We ran r2SCAN+rVV10 on Na₃Sc₃UTe₈ [R3̄m] and found that its largest spin moment within a sphere is 2.15 μB.
We ran r²SCAN on ZrCoRhAl [F4̄3m] and found that its largest spin moment within a sphere is 1.43 μB.
We ran r²SCAN on V₄Fe₅Al [P4/mmm] and found that its largest spin moment within a sphere is 2.38 μB.
We ran r²SCAN on Y₃MnGa₃Ge₂ [P6̄2m] and found that its largest spin moment within a sphere is 3.41 μB.
We ran r²SCAN on Ca₆Co(CN₂)₂N₃ [P2₁2₁2] and found that its largest spin moment within a sphere is 1.59 μB and its best other order less best altermagnet is -8.4 meV per magnetic atom.
We ran r²SCAN on Sr₃Ag₂Fe₂O₅S₂ [I4/mmm] and found that its largest spin moment within a sphere is 3.59 μB.
We ran r2SCAN+U on Na₃Mg₂WO₆ [C2/m] and found that its largest spin moment within a sphere is 0.44 μB.
We ran r²SCAN on NbNiSi₂ [P4/nmm] and found that its largest spin moment within a sphere is 0.43 μB.
We ran r²SCAN on TaCoAu [I4mm] and found that its largest spin moment within a sphere is 1.23 μB.
When Ba₂CuO₂Se [P4/mmm] is calculated with r²SCAN, the largest spin moment within a sphere is 0.47 μB.
We ran r2SCAN+U+rVV10 on Rb₃Cd₂MnCl₉ [P3̄m1] and found that its largest spin moment within a sphere is 4.46 μB.
When La₂Co₂Al [C2/c] is calculated with r²SCAN, the largest spin moment within a sphere is 1.08 μB and the best other order less best altermagnet is -11 meV per magnetic atom.
When Co₃PdGa₄ [Pmmm] is calculated with r²SCAN, the largest spin moment within a sphere is 1.14 μB.
When Cr2C [Pnma] is calculated with r²SCAN, the largest spin moment within a sphere is 1.66 μB and the best other order less best altermagnet is -42 meV per magnetic atom.
We ran r2SCAN+U+rVV10 on α-MnCl₂·4H₂O and found that its largest spin moment within a sphere is 4.27 μB and its best other order less best altermagnet is -0.3 meV per magnetic atom.
When LaMn₂B₆ [Immm] is calculated with r²SCAN, the largest spin moment within a sphere is 2.22 μB.
We ran r2SCAN+rVV10 on PaTe₂I₂ [C2/m] and found that its largest spin moment within a sphere is 0.94 μB.
We ran r2SCAN+U on Na₃Co(AsO₄)(CO₃) [P2₁] and found that its largest spin moment within a sphere is 2.60 μB and its best other order less best altermagnet is -2.5 meV per magnetic atom.
When RbFeS₂ [C2/c] is calculated with r2SCAN+rVV10, the largest spin moment within a sphere is 3.24 μB. Measurements on RbFeS2 (C2/c) find an ordered moment of 1.8 μB (powder, for Fe, neutron diffraction).
We ran r²SCAN on Cr₂NiB₂ [P4/mbm] and found that its largest spin moment within a sphere is 1.80 μB and its best other order less best altermagnet is -57 meV per magnetic atom.
When La₃Ni₁₃B₂ [P6/mmm] is calculated with r²SCAN, the largest spin moment within a sphere is 0.47 μB.
We ran r²SCAN on BaFeRuP₂ [I4̄m2] and found that its largest spin moment within a sphere is 2.21 μB.
When PuRu₃C [Pm3̄m] is calculated with r²SCAN, the largest spin moment within a sphere is 4.21 μB.
When Ca2FeMoO6 [C2/m] is calculated with r2SCAN+U, the largest spin moment within a sphere is 3.49 μB. Measurements on Ca2FeMoO6 (P21/c) find an ordered moment of 4 μB (for Fe, neutron diffraction).
We ran r²SCAN on PuReB4 [Pbam] and found that its largest spin moment within a sphere is 4.30 μB and its best other order less best altermagnet is -94 meV per magnetic atom.
When Mo₂CrFe₃ [R3̄m] is calculated with r²SCAN, the largest spin moment within a sphere is 2.40 μB.
We ran r²SCAN on MgCoIr [Imma] and found that its largest spin moment within a sphere is 1.72 μB, its mean spin splitting in the top 1 eV of filled states is 0.217 eV, its mean spin splitting in the bottom 1 eV of empty states is 0.22 eV, its largest spin polarisation of a current is 75 % and its best other order less best altermagnet is 14 meV per magnetic atom.
We ran r²SCAN on Gd₂O₂(CO₃) [Cmcm] and found that its largest spin moment within a sphere is 6.87 μB and its best other order less best altermagnet is -2.8 meV per magnetic atom.
When CoIr₂Al₃ [P4/mmm] is calculated with r²SCAN, the largest spin moment within a sphere is 0.74 μB.
When MnN [P6₃/mmc] is calculated with r²SCAN, the largest spin moment within a sphere is 3.19 μB and the best other order less best altermagnet is -64 meV per magnetic atom. In experiments on MnN (θ, tetragonally distorted rocksalt, I4/mmm), the ordered moment is 3.3 μB (for Mn, 298 K, neutron powder diffraction).
When Sr₂FeWO₆ [P1̄] is calculated with r2SCAN+U, the largest spin moment within a sphere is 3.45 μB. In the lab, Sr2FeWO6 (P21/c) shows an ordered moment of 3.86 μB (for Fe, 10 K, neutron powder diffraction).
We ran r²SCAN on Sc₄Co₂RhGa [R3̄m] and found that its largest spin moment within a sphere is 1.53 μB.